Computed values

zinc-blende InP (space group F-43m), +4.5% shear strain between [001] and [110] by optB86b-vdW → calculated smallest direct gap 0.308 eV; vs expt.: InP (F-43m): band gap = 1.3 eV (p-type)
C6H16Cu2N2O12 (space group P-1, #2), P = 1.5 GPa by DD-RSH-CAM → calculated band gap 1.38 eV
SrCaIrRh3 (space group R3m, #160), biaxially strained by +3% in the (11-20) plane by r²SCAN → lattice constant c 13.38 Å, density 9.178 g/cm³, mean distance to the nearest neighbour 2.814 Å, shortest distance from Ca to its first shell of neighbours 3.108 Å, longest distance from Ca to its first shell of neighbours 3.383 Å, strain normal to the (11-20) plane -2.808 %
CuAu5 (space group P2/m) by GGA-PBEsol → lattice constant a 4.000 Å, lattice constant b 4.024 Å, lattice constant c 6.422 Å, density 17.68 g/cm³, mean distance to the nearest neighbour 2.808 Å, β of the conventional cell 107.7 °
copper germanium sulphide (space group Imm2, #44), P = 10 GPa by HSE → calculated smallest direct gap 1.015 eV; vs expt.: Cu2GeS3 (Cc) at ambient pressure: band gap = 1.59 eV (exciton photoluminescence)
EuNiSn3 (space group I4mm, #107) by GGA-PBEsol → density 8.123 g/cm³, mean distance to the nearest neighbour 2.649 Å, lattice constant a 4.669 Å, lattice constant c 10.63 Å, mean distance from the Sn site to its first shell of neighbours 2.494 Å
Hf4GaSe8 (space group F-43m), on the lattice of Hf4GaS8 by TPSS → density of states within about 0.4 eV of the Fermi level 0.359 states/eV per atom
Lu2SnO (space group P4/nmm, #129), +4.5% uniaxial deformation along [110] by HSE → calculated band gap 0.00 eV
sinoite (disilicon dinitride oxide) by TASK → hole mass (harmonic mean over directions) 2.088 m_e
CaBi2GeO6 (space group R3, #146) by G0W0+BSE → reflectance at 589 nm 18.88 %, refractive index at 589 nm 2.537
RbY2TlSe4 (space group P-6m2, #187) by HSE → energy of formation -1.78 eV/atom
Hf7W6O30 (space group P3, #143) by r2SCAN+rVV10 → energy of formation -2.92 eV/atom
V4Pd (space group Fmmm, #69), P = 12 GPa by GGA-PBEsol → volume 12.6 Å³/atom
Hf2Zr3N4 (space group P-3m1, #164) by SevenNet-l3i5 (machine-learned potential) → elastic constant C44 91.96 GPa, Poisson's ratio (Hill average) 0.306, longitudinal speed of sound in a polycrystal 6.059 km/s, transverse speed of sound in a polycrystal 3.201 km/s, elastic Debye temperature 448.8 K
CaCu4In2Sn (space group R-3m, #166) by r²SCAN → calculated band gap 0.00 eV
Mo3Se5Te (space group Cm, #8) by rev-vdW-DF2 (remark: doubtful) → mean electron mass 0.59 m_e